Simulation summary

Sn7Si9 (R3m, #160), biaxially strained by -1.5% in the (0001) plane
functional: GFN1-xTB (tight binding)
volume: 26.0 Å^3/atom

ScB2N3 (R32)
functional: rVV10
volume: 11.1 Å^3/atom

zinc blende SnGe
functional: PET-OMat-S (machine-learned potential)
volume: 30.0 Å^3/atom

LaMo6Se8 (R-3, #148)
functional: MACE-MPA-0 (machine-learned potential)
volume: 21.5 Å^3/atom

cubic PbTiO3 (Pm-3m), started as Pm-3m
functional: DFT (LDA)
volume: 11.7 Å^3/atom
expt.: PbTiO3 (P4mm): volume 12.67 Å³/atom (158 K, diffraction)

palladium (Pd)
functional: DFT-PBEsol
volume: 14.5 Å^3/atom
expt.: volume 14.75 Å³/atom (diffraction)

InSr2LiSb2 (Pmn2_1, #31)
functional: PET-MAD-S 1.6 (machine-learned potential)
volume: 30.9 Å^3/atom

SnAs2Te4 (I-4m2)
functional: DFT (r2SCAN)
volume: 30.0 Å^3/atom

B2NSb (P-6m2, #187)
functional: DFT (LDA)
volume: 14.3 Å^3/atom

ReLa3O8 (Cmcm, #63)
functional: DFT-PBEsol
volume: 13.8 Å^3/atom
expt.: ReLa3O8 (P21/m): volume 13.90 Å³/atom (diffraction)

TiHf3O8 (Pmm2, #25)
functional: DFT (LDA)
volume: 10.3 Å^3/atom

VTiO4 (I-4m2, #119), Imm2 before geometry optimization
functional: DFT-PBEsol
volume: 10.9 Å^3/atom

hcp iridium (P6_3/mmc, #194)
functional: DFT-PBEsol
volume: 14.1 Å^3/atom
expt.: Ir (Fm-3m): volume 14.15 Å³/atom (diffraction)

MoWN2 (P3m1, #156), P3m1 atomic arrangement with 6% mixed pairs
functional: DFT (LDA)
volume: 9.8 Å^3/atom

Ti2HfPb3O9 (P4/mmm, #123)
functional: DFT (r2SCAN)
volume: 12.7 Å^3/atom

FeNi (C2/m, #12)
functional: DFT-PBE
volume: 11.4 Å^3/atom
expt.: FeNi (P4/mmm): volume 11.49 Å³/atom (diffraction)

Ni2Pt2GeSi3 (Pm, #6), biaxially strained by +0.8% in the (001) plane
functional: DFT-PBEsol
volume: 13.8 Å^3/atom

AlGaP2 (P-4m2, #115), biaxially strained by +1.2% in the (110) plane
functional: GFN1-xTB (tight binding)
volume: 22.2 Å^3/atom

CsCl-type ScMg, uniaxially strained by +0.8% along [110]
functional: DFT (r2SCAN)
volume: 23.4 Å^3/atom

BaFe2As2 (I4/mmm), at 20 GPa
functional: DFT-PBEsol
volume: 15.9 Å^3/atom
expt.: BaFe2As2 (Fmmm) at ambient pressure: volume 20.28 Å³/atom (100 K, diffraction)

Al2AsSb (R3m, #160)
functional: SevenNet-0 (machine-learned potential)
volume: 26.6 Å^3/atom

FeRuTi2O6 (R3, #146)
functional: PET-OMAD-S (machine-learned potential)
volume: 9.6 Å^3/atom

zirconium titanate (ZrTiO4) (Pmn2_1, #31), biaxially strained by -2% in the (001) plane
functional: rigid-ion Morse (force field)
volume: 18.9 Å^3/atom

CuInO2 (P4mm), at 8 GPa
functional: DFT-PBE
volume: 11.5 Å^3/atom
expt.: CuInO2 (R-3m) at ambient pressure: volume 13.60 Å³/atom (diffraction)